How well do first-principles methods describe Cs3ScCl6 (Fm-3m)?

Lattice constant a. Calculations give 11.43 Å with DFT (r2SCAN). Experiment gives 11.127 Å (293 K, diffraction).

Volume. Calculations give 37.02 Å³/atom with SCAN, 36.27 Å³/atom with r2SCAN+rVV10, 37.88 Å³/atom with AM05, 36.02 Å³/atom with DFT (PBEsol), 37.36 Å³/atom with DFT (r2SCAN), 36.41 Å³/atom with the RPA on the volume (on PBEsol's orbitals), 38.57 Å³/atom with BLYP, 38.62 Å³/atom with DFT (PBE) and 38.62 Å³/atom with PET-OMat-S (machine-learned potential). Measurements give 34.44 Å³/atom (293 K, diffraction).